[LDA] dinickel silicide (Fm-3m, cubic) (remark: without LO-TO splitting): top optical phonon = 420 cm⁻¹
[r²SCAN] BaAg2As2 (I4/mmm, tetragonal), +0.8% axial strain in the [001] direction: lattice constant a = 4.558 Å, lattice constant c = 11.35 Å, density = 7.086 g/cm³, mean distance to the nearest neighbour = 2.841 Å, shortest distance from Ba to its first shell of neighbours = 3.479 Å, longest distance from Ba to its first shell of neighbours = 3.639 Å [observed: unstrained BaAg2As2 (I4/mmm): a = 4.603, c = 10.867 Å (295 K, diffraction)]
[r²SCAN] Zr2CoAu3 (P4mm, tetragonal), fixed Zr2PdAu3 cell: mean distance to the nearest neighbour = 2.804 Å, mean distance from the Co site to its 10 nearest neighbours = 2.855 Å
[MACE-MPA-0 (machine-learned potential)] Be2PbS3 (P-3m1, trigonal): volume = 16.4 Å³ per atom